Task: estimate the DFT-r2SCAN result for Al5Cu2Zr [I4/mmm].
Answer: formation energy per atom -0.37 eV per atom

Q: What does HSE06+D3 give for AlCd2CuTe4 [I-42m]?
A: The formation energy per atom is -0.43 eV per atom.

Task: estimate the DFT-r2SCAN result for Ca4HgSe5 [R3m].
Answer: formation energy per atom -1.65 eV per atom

Task: estimate the DFT-r2SCAN result for LiLuSTe [R3m].
Answer: formation energy per atom -1.72 eV per atom

Q: What does DFT-r2SCAN give for CsNa2AsO4 [I-42m]?
A: The formation energy per atom is -1.84 eV per atom.

Task: estimate the DFT-r2SCAN result for CdPd5Sb [P4/mmm].
Answer: formation energy per atom -0.40 eV per atom

Q: What does DFT-HSE06 give for La2O4 [C2/m]?
A: The formation energy per atom is -2.99 eV per atom.

Task: estimate the DFT-HSE06 result for BeTe4Zn3 [P-43m].
Answer: formation energy per atom -0.57 eV per atom

Q: What does DFT-r2SCAN give for Sb2Se2S [R-3m]?
A: The formation energy per atom is -0.26 eV per atom.

Q: What does DFT-r2SCAN give for NZnZr2 [P6_3/mmc]?
A: The formation energy per atom is -1.07 eV per atom.

Q: What does DFT-r2SCAN give for Ba3F3N [P2_1/m]?
A: The formation energy per atom is -2.88 eV per atom.

Task: estimate the DFT-r2SCAN result for AsPt [P6_3/mmc].
Answer: formation energy per atom -0.26 eV per atom

Task: estimate the DFT-r2SCAN result for CeSn3 [Pm-3m].
Answer: formation energy per atom -0.54 eV per atom
When it is measured, the formation enthalpy is -234.4 kJ/mol (powder, direct calorimetry).

Task: estimate the HSE06+D3 result for perovskite LaN3W.
Answer: formation energy per atom -1.13 eV per atom

Task: estimate the DFT-r2SCAN result for W2AlB2 [Cmmm].
Answer: formation energy per atom -0.30 eV per atom

Task: estimate the DFT-HSE06 result for AlCd2CuS4 [Cm].
Answer: formation energy per atom -0.81 eV per atom